DFT results

We ran HSE06 hybrid DFT on Cd substituting for Ag in Sr2AgGa3Al4 (space group P-4m2) (1 in 4) and found that its DOS within ~0.4 eV of EF is 0.207 states/eV per atom.
When C substituting for N in In5N2As3 (space group Cm) (1 in 6) is calculated with HISS, the DOS within ~0.4 eV of EF is 0.116 states/eV per atom.
When AgSbH4F2 (space group I4/mmm) is calculated with GGA-PBEsol, the DOS within ~0.4 eV of EF is 0.088 states/eV per atom.
When a Ga_Zr center in 1T-ZrTe2 (space group P-3m1) (11.1% Ga) is calculated with GAM, the DOS within ~0.4 eV of EF is 0.366 states/eV per atom.
We ran HSE06 hybrid DFT on As substituting for Ge in La5Rh2Ge (space group Fmmm) (1 in 4) and found that its DOS within ~0.4 eV of EF is 0.722 states/eV per atom.
When Fe5Ni3B4 (space group Amm2) is calculated with GGA-PBEsol, the DOS within ~0.4 eV of EF is 0.776 states/eV per atom, the near-EF spin polarization is -14.57 % and the maximum site-projected spin moment is 1.839 μB.
When a neutral B_i center in VS (space group P-6m2) (36-atom cell) is calculated with rVV10, the DOS within ~0.4 eV of EF is 0.744 states/eV per atom.
When In substituting for Sn (site 2 of 6) in Sn3Ge4 (space group P1) (1 in 12) is calculated with r2SCAN meta-GGA, the DOS within ~0.4 eV of EF is 0.126 states/eV per atom.
We ran DFT-LDA on a neutral V_Se center in CaYSeS (space group R3m) (28-atom cell) and found that its DOS within ~0.4 eV of EF is 0.378 states/eV per atom.
We ran HSE06 hybrid DFT on Ni substituting for Ir in Mg5IrPd4 (space group P4/mmm) (1 in 4) and found that its DOS within ~0.4 eV of EF is 0.230 states/eV per atom.
We ran WC on a neutral Ge_Sn center (site 1 of 2) in Sn2Si6C7Ge (space group Cm) (32-atom cell) and found that its DOS within ~0.4 eV of EF is 0.073 states/eV per atom.
We ran DFT-LDA on NpAl3 (space group Pm-3m) (remark: not the ground state) and found that its DOS within ~0.4 eV of EF is 1.711 states/eV per atom, its near-EF spin polarization is 64.76 % and its maximum site-projected spin moment is 3.200 μB. In the lab, it shows an ordered moment of 1.3 μB (for Np, roughly, at a low temperature, by neutron diffraction and Mössbauer spectroscopy, on a polycrystal).
When Si substituting for C (site 1 of 2) in Ti5C3P2 (space group R-3m) (1 in 12) is calculated with r²SCAN+D3(BJ)-ATM, the DOS within ~0.4 eV of EF is 0.386 states/eV per atom.
When an In_Cu center in Ag2CuAlSe4 (space group I-4) (1 in 4) is calculated with DFT-LDA, the DOS within ~0.4 eV of EF is 0.527 states/eV per atom.
We ran r2SCAN meta-GGA on a neutral Al vacancy in V3Al (space group Fm-3m) (32-atom cell) (remark: doubtful: the average over energy may be far from the value at the Fermi level itself, and can even change the other way) and found that its DOS within ~0.4 eV of EF is 1.061 states/eV per atom.
When La5InTe4 (space group I4/m) is calculated with HSEsol, the DOS within ~0.4 eV of EF is 0.369 states/eV per atom.
We ran AM05 on an As_Ge center in CoGaGe (space group Pnma) (12.5% As) and found that its DOS within ~0.4 eV of EF is 0.585 states/eV per atom.
We ran HSE06 hybrid DFT on La3Co3Bi (space group P63/m) and found that its DOS within ~0.4 eV of EF is 0.438 states/eV per atom, its near-EF spin polarization is -24.63 % and its maximum site-projected spin moment is 1.952 μB.
We ran HISS on a neutral Ti vacancy in TiMo3 (space group Cmmm) (36-atom cell) and found that its DOS within ~0.4 eV of EF is 0.532 states/eV per atom.
When SrLaAg2Ge2 (space group P-3m1) is calculated with r2SCAN meta-GGA, the DOS within ~0.4 eV of EF is 0.625 states/eV per atom.
When La2RuRhGe4 (space group Pm) is calculated with SCAN+rVV10, the DOS within ~0.4 eV of EF is 0.378 states/eV per atom.
We ran HSE06 hybrid DFT on a neutral V_Rh center in RhCu5 (space group R32) (24-atom cell) and found that its DOS within ~0.4 eV of EF is 0.287 states/eV per atom.
When a neutral V_Ti center (site 1 of 2) in Ti2Mo2SSe7 (space group P3m1) (36-atom cell) is calculated with DFT-LDA (remark: doubtful: the cells may differ in a second way, such as a distortion that only some of them made, so their differences needn't come from the stated change), the DOS within ~0.4 eV of EF is 0.340 states/eV per atom.
We ran OFR2 on In10Sn4Bi (space group I4/m) and found that its DOS within ~0.4 eV of EF is 0.418 states/eV per atom.